First-principles data

When MnCo2Sn3 (Cmmm) (+1% biaxial strain in the (100) plane) is calculated with DFT (PBEsol), the density of states within about 0.2 eV of the Fermi level is 0.628 states/eV per atom, the spin polarisation near the Fermi level is -21.01 %, the largest spin moment on one atom is 2.587 μB, the energy relative to the unstrained cell is 2.434 meV/atom and the mean in-plane stress, positive in tension is 2.421 GPa.

We ran r2SCAN meta-GGA on Al$_4$P$_3$Bi (No. 160) and found that its formation energy is -0.5 eV per atom.

We ran DFT-LDA on ZrAl2B6 (R-3m) and found that its volume is 9 Å³ per atom.

We ran SCAN on RuIrNiAl$_3$ (No. 156) (using the RuCoNiAl$_3$ cell parameters) and found that its density of states within about 0.2 eV of the Fermi level is 0.387 states/eV per atom.

When BaAg2AuZn (I4mm) is calculated with r2SCAN+rVV10, the volume is 23 Å³ per atom.

When LiLaNBr (No. 160) is calculated with RPA@r2SCAN (remark: doubtful: it includes the strain energy of another functional's geometry), the formation energy is -1.5 eV per atom.

When Sr2SBr2 (R-3m) is calculated with B1WC, the calculated band gap is 4.6 eV.

When Zn$_3$Hg$_3$Se$_2$S$_4$ (No. 8) is calculated with DFT (PBEsol), the bulk modulus is 64 GPa.

We ran rVV10 on GeSnS$_3$Se (No. 6) and found that its shear modulus (Hill average) is 19.87 GPa, its Young's modulus (Hill average) is 50.75 GPa and its Poisson's ratio (Hill average) is 0.277.

When V$_2$Si (No. 140) is calculated with HSE06 hybrid DFT, the density of states within about 0.2 eV of the Fermi level is 0.614 states/eV per atom.

When K$_2$CaPbO$_4$ (No. 10) is calculated with HSE06 hybrid DFT, the density is 5.143 g/cm³, the mean distance to the nearest neighbour is 2.347 Å, the lattice constant a is 5.912 Å, the lattice constant b is 3.450 Å, the lattice constant c is 6.471 Å and the β of the conventional cell is 107.7 °.

When ZnMoPt$_6$ (No. 123) is calculated with LDA (VWN)+SOC, the density of states within about 0.2 eV of the Fermi level is 0.657 states/eV per atom.

When LiTaOsSi (No. 216) is calculated with MS0, the electron effective mass is 0.31 electron masses.

We ran r2SCAN+D3(BJ)+SOC on BeZnGe$_2$N$_4$ (No. 82) and found that its hole mass (harmonic mean over directions) is 0.529 m_e.

We ran MACE-MPA-0 (machine-learned potential) on AlIn$_2$Se$_2$P$_2$ (No. 12) and found that its formation energy is -0.2 eV per atom.

When CaPtCu4 (P-6m2) is calculated with HISS+SOC, the calculated band gap is 0.0 eV.

We ran HSE06 hybrid DFT on CaB$_2$O$_4$ (No. 66) and found that its volume is 10 Å³ per atom. Experimentally, CaB2O4 (Pccn) has a volume of 10.35 Å³/atom (diffraction).

When CaBePH (No. 156) is calculated with r2SCAN meta-GGA, the lattice constant a is 3.770 Å, the lattice constant c is 4.418 Å, the density is 2.475 g/cm³ and the mean distance to the nearest neighbour is 1.848 Å.

We ran PET-MAD-S 1.6+D3(BJ) (machine-learned potential) on MgAs$_2$P$_2$ (No. 14) and found that its shear modulus (Hill average) is 36.37 GPa, its Young's modulus (Hill average) is 93.82 GPa, its highest zone-centre vibration of the computed cell is 413.3 cm⁻¹, its energy of mixing from MgP4 and MgAs4 in the P21/c structure is 27.13 meV/atom, its Poisson's ratio (Hill average) is 0.290 and its longitudinal speed of sound in a polycrystal is 5.738 km/s.

When SrW$_2$O$_6$ (No. 12) (biaxially strained by -1.5% in the (001) plane) is calculated with HISS+SOC (remark: without LO-TO splitting), the highest zone-center phonon is 830 cm⁻¹.

When stishovite (SiO$_2$) (under uniaxial strain of -1% in the [100] direction) is calculated with DFT (PBEsol), the volume is 8 Å³ per atom. Experiment gives unstrained SiO2 (P42/mnm) a volume of 7.75 Å³/atom (diffraction).

When ordered ScAl$_{0.25}$Ga$_{0.75}$ (No. 8) is calculated with r2SCAN meta-GGA (remark: without LO-TO splitting), the highest zone-center phonon is 345 cm⁻¹.

We ran DFT-LDA on CuIn3P2S2 (P-4m2) and found that its bulk modulus is 74 GPa.

When TiNBr (No. 166) (using the ZrNBr cell parameters) is calculated with HSE06+D3(BJ) (remark: without LO-TO splitting), the highest zone-center phonon is 780 cm⁻¹.

We ran r2SCAN meta-GGA on CdZn3S4 (Amm2) (+1.6% biaxial strain in the (001) plane, other dimensions held) and found that its static dielectric constant is 9.

We ran sX-LDA on In2Ga3AlN6 (P3m1) and found that its calculated band gap is 1.4 eV.

We ran PBEsol+D3 on rutile SnO2 (P42/mnm) (+2.4% biaxial strain in the (110) plane) and found that its energy relative to the unstrained cell is 21.13 meV/atom and its mean in-plane stress, positive in tension is 11.15 GPa.

When BaSrH$_2$N$_2$ (No. 38) is calculated with AFQMC, the cohesive energy is 3.708 eV/atom.

We ran DFT (PBEsol) on CoNiRu$_4$ (No. 123) and found that its volume is 12 Å³ per atom.

When Au$_2$HgGeTe$_4$ (No. 121) (uniaxially strained by +1% along [100], zero transverse strain) is calculated with PET-MAD-S 1.6 (machine-learned potential), the energy relative to the unstrained cell is 0.537 meV/atom and the uniaxial stress, positive in tension is 0.557 GPa.

We ran HSE06 hybrid DFT on Rb$_4$Na$_2$AsP (No. 187) (using the K$_4$Na$_2$AsP cell parameters) and found that its calculated smallest direct gap is 0.989 eV.

We ran DFT (PBEsol) on SrN$_3$Br (No. 11) (using the SrN$_3$Cl cell parameters) and found that its static dielectric constant is 8.